Formula & Symmetry & System & Theory & Remark & Result & observed \\
\hline
rock-salt CaTe & Fm-3m & - & PET-MAD-S 1.6 (machine-learned potential) & - & volume 33 A^3/atom & volume = 31.93 Å³/atom (diffraction) \\
SbTe & Fm-3m & - & GGA-PBEsol & - & enthalpy of formation 0.0 eV/atom & - \\
AlInPAs & P3m1 & (0001) biaxial strain, ε = +1% & GGA-PBEsol & doubtful & one-third of the trace of the high-frequency dielectric tensor 10.29 & - \\
GaIn2SeS3 & P3m1 & +4.5% [11-20] uniaxial strain & rev-vdW-DF2 & - & volume 25 A^3/atom & - \\
GaTlSeTe & R3m & - & HSE06 & - & theoretical smallest direct gap 0.511 eV & - \\
CdSrNa2Sb2 & Pmc2_1 & - & r²SCAN & - & wavenumber of the lowest-lying optical phonon at the Brillouin zone centre (negative if imaginary) 46.45 1/cm & - \\
ordered Mg0.375Zn0.625O & Cm & - & MACE-MPA-0 (machine-learned potential) & - & enthalpy of formation -2.0 eV/atom & - \\
PZT 50/50 (Pb2ZrTiO6) & Imm2 & - & LDA+U & - & theoretical Eg 2.5 eV & - \\
As3SbSeTe5 & Cm & - & PET-OMAD-S (machine-learned potential) & - & bulk modulus B 39 GPa & - \\
Sn2Mn2Fe & Pnma & - & GGA-PBE & - & highest spin magnetic moment among all atomic sites 2.760 μ_B & - \\
Sn2TiS6 & - & isolated sheet & GGA-PBE & - & directionally averaged hole effective mass (harmonic mean) 0.326 m_e & - \\
ZnGaAlO4 & R3m & -1.5% [11-20] uniaxial strain & GGA-PBE & - & lattice parameter a 3.168 Å; c-axis length 26.09 Å; density 5.030 g/cm3; average nearest-neighbor distance ⟨dNN⟩ 1.940 Å; minimum first-shell coordination distance d_min of Al 2.009 Å; longest Al–X distance (X = first-shell neighbor) 2.094 Å & - \\
ordered Ga0.75Al0.25Sb & P3m1 & - & PBE+D3(BJ) & - & volume 29 A^3/atom & - \\
ferroelectric lithium niobate & - & [1-100]–[0001] shear strain: +4.5% & PET-MAD-S 1.6 (machine-learned potential) & - & strain-induced change in total energy 3.867 meV atom⁻¹; shear stress 2.565 GPa & - \\
CuCl2 & P4/mmm & - & r2SCAN+D3(BJ) & doubtful: it includes the strain energy of another functional's geometry & enthalpy of formation -0.4 eV/atom & CuCl2 (C2/m): formation enthalpy = -51.6 kcal/mol (298 K) \\
CsCl-type rhodium aluminide & - & - & r²SCAN & - & D(E) averaged from about 0.2 eV below to about 0.2 eV above EF 0.242 states/eV per atom; average vF 6.121 10⁵ m/s & - \\